B20 PtAl, at 6 gigapascals by DFT-r2SCAN -> computed band-gap energy 0.00 eV; vs lab value: PtAl (P213) at ambient pressure: band gap 0 eV (a metal, no gap)
LuIn3 in Pm-3m by DFT-r2SCAN -> mean atomic volume 23.7 Å³/atom; vs lab value: volume 23.59 Å³/atom (diffraction)